{"formula": "L10 PdNi", "sg": "P4/mmm", "case": "P4/mmm ordered phase, 67% dissimilar pairs", "xc": "DFT-PBEsol", "density of states N(E) averaged over approximately EF ± 0.4 eV [states/eV per atom]": 1.517, "spin polarization near the Fermi level [%]": -55.16, "maximum spin magnetic moment on a single atom [μ_B]": 0.734, "E_rel (reference: P4/mmm ordering, 22% unlike pairs) [meV atom⁻¹]": 4.589}
{"formula": "VBrCl", "sg": "Cm", "xc": "PBE0", "maximum spin magnetic moment on a single atom [μ_B]": 2.461}
{"formula": "RbH8GaN4", "sg": "P4/n", "xc": "DFT-PBE", "remark": "doubtful: it includes the strain energy of another functional's geometry", "E_f [eV atom⁻¹]": -0.5}
{"formula": "rock-salt strontium monoxide", "sg": "Fm-3m", "case": "P = 6 GPa", "lab value": "SrO (Fm-3m): smallest direct gap = 5.79 eV (at X, at an unstated temperature, by optical measurements, on a single crystal)", "xc": "GW (G0W0@PBE)", "calculated minimum vertical band gap [eV]": 4.995}
{"formula": "Sn3ZrHf2N8", "sg": "P1", "xc": "MACE-MPA-0 (machine-learned potential)", "atomic volume [Å³/atom]": 16}
{"formula": "AlInMgO4", "sg": "Imma", "case": "(001) plane strained biaxially by -0.75%", "xc": "DFT (r2SCAN)", "atomic volume [Å³/atom]": 11}
{"formula": "CoCsSiO4", "sg": "Pna2_1", "xc": "DFT (r2SCAN)", "magnetic moment per atom [μB per atom]": 0.0}
{"formula": "Ge4As2BrI", "sg": "Cm", "xc": "DFT-PBEsol", "E_f [eV atom⁻¹]": -0.1}